DFT results

According to MACE-MPA-0 (machine-learned potential), Sn2InCuO6 in R3 (remark: without LO-TO splitting) has a top zone-centre optical mode of 565 1/cm.

According to PET-OMAD-S (machine-learned potential), Sn2Ge5Se7 in R-3m (remark: without LO-TO splitting) has a top zone-centre optical mode of 178 1/cm.

At the PET-OMat-S (machine-learned potential) level, Zn4Hg3Te7 in R3m (R3m site ordering, fraction of unlike pairs = 43%) (remark: without LO-TO splitting) shows a top zone-centre optical mode of 177 1/cm.

At the PET-OMat-S (machine-learned potential) level, In4HgP4Te in R3m (remark: without LO-TO splitting) shows a top zone-centre optical mode of 310 1/cm.

At the DFT-LDA level, GaFeCr2N in P4/mmm (remark: without LO-TO splitting) shows a top zone-centre optical mode of 658 1/cm.

According to SevenNet-l3i5 (machine-learned potential), TaTiO4 in P2/c (remark: without LO-TO splitting) has a top zone-centre optical mode of 686 1/cm.

According to r2SCAN+D3(BJ), C2As2O6S2 in C2/c (at 6 GPa) (remark: without LO-TO splitting) has a top zone-centre optical mode of 1615 1/cm.

According to Stillinger-Weber (force field), HgCd6Te7 in R3m (remark: without LO-TO splitting) has a top zone-centre optical mode of 203 1/cm.

According to PET-MAD-S 1.6 (machine-learned potential), BeCu2TiTe4 in I-4 (remark: without LO-TO splitting) has a top zone-centre optical mode of 387 1/cm.

At the DFT (PBEsol) level, Zn2Hg2CdSe5 in R3m (remark: without LO-TO splitting) shows a top zone-centre optical mode of 222 1/cm.

At the PET-OMat-S (machine-learned potential) level, PbGe3Se2Te2 in Fmm2 (remark: without LO-TO splitting) shows a top zone-centre optical mode of 170 1/cm.

At the HSE06+D3 level, CO2 in P4_2/mnm (remark: without LO-TO splitting) shows a top zone-centre optical mode of 2431 1/cm. In the lab, CO2 (alpha-CO2 (cubic), Pa-3) shows a highest zone-centre phonon of 2344 cm⁻¹ (film, 65 K, infrared transmission spectroscopy).

According to PET-OMat-S (machine-learned potential), Cu6Ti2B in Fm-3m (remark: without LO-TO splitting) has a top zone-centre optical mode of 550 1/cm.

At the PET-OMat-S (machine-learned potential) level, CuAlW in I4mm (remark: without LO-TO splitting) shows a top zone-centre optical mode of 308 1/cm.

According to hybrid DFT (HSE06), Sc3Cu2Li in P4/mmm (remark: without LO-TO splitting) has a top zone-centre optical mode of 363 1/cm.

According to PET-OMat-S+D3(BJ) (machine-learned potential), Sb4S2TeSeCl4 in Cm (remark: doubtful: it relaxed to a cell whose proportions differ from the given one's by over 8%; without LO-TO splitting) has a top zone-centre optical mode of 278 1/cm.

According to MACE-MPA-0 (machine-learned potential), Ta2CrAg in P4/mmm (remark: doubtful: it relaxed to a cell whose proportions differ from the given one's by over 8%; without LO-TO splitting) has a top zone-centre optical mode of 176 1/cm.

At the DFT (PBEsol) level, Ir9TaV2 in P4/mmm (remark: without LO-TO splitting) shows a top zone-centre optical mode of 273 1/cm.

According to DFT (PBEsol), Pb4HgS3Se2 in I4/mmm (remark: without LO-TO splitting) has a top zone-centre optical mode of 264 1/cm.

At the EAM (force field) level, Ag4Ni7 in C2/m (remark: without LO-TO splitting) shows a top zone-centre optical mode of 261 1/cm.

At the MACE-MPA-0 (machine-learned potential) level, RbICl2 in P6_3/mmc (remark: without LO-TO splitting) shows a top zone-centre optical mode of 308 1/cm.

At the DFT (r2SCAN) level, NbSe2 in I41/a (remark: without LO-TO splitting) shows a top zone-centre optical mode of 322 1/cm.

At the MEAM (force field) level, Co3Cr in I4/mmm (remark: without LO-TO splitting) shows a top zone-centre optical mode of 226 1/cm.

At the DFT (PBEsol) level, Zn2Au2LaLi in C2/m (remark: doubtful: it relaxed to a cell whose proportions differ from the given one's by over 8%; without LO-TO splitting) shows a top zone-centre optical mode of 307 1/cm.

At the rVV10 level, C5H12N2S in P21/c (at 2 GPa) (remark: doubtful: the cell isn't fully relaxed; without LO-TO splitting) shows a top zone-centre optical mode of 3227 1/cm.

At the PET-MAD-S 1.6 (machine-learned potential) level, B3Al5As3Bi5 in R3m (remark: without LO-TO splitting) shows a top zone-centre optical mode of 631 1/cm.

According to DFT (PBEsol), Sn2AlFe3 in P6/mmm (remark: without LO-TO splitting) has a top zone-centre optical mode of 337 1/cm.

According to DFT (PBEsol), CoPd3Ni4 in I4/mmm (remark: without LO-TO splitting) has a top zone-centre optical mode of 266 1/cm.

According to PET-OMat-S+D3(BJ) (machine-learned potential), SbGa3Se6 in P2_1/m (remark: without LO-TO splitting) has a top zone-centre optical mode of 269 1/cm.

According to hybrid DFT (HSE06), In5Pd in P4/mmm (remark: without LO-TO splitting) has a top zone-centre optical mode of 157 1/cm.

At the MACE-MPA-0 (machine-learned potential) level, La2MgSiO6 in R-3 (remark: without LO-TO splitting) shows a top zone-centre optical mode of 705 1/cm.

At the MACE-MPA-0 (machine-learned potential) level, HfFeRhIn in F-43m (remark: without LO-TO splitting) shows a top zone-centre optical mode of 180 1/cm.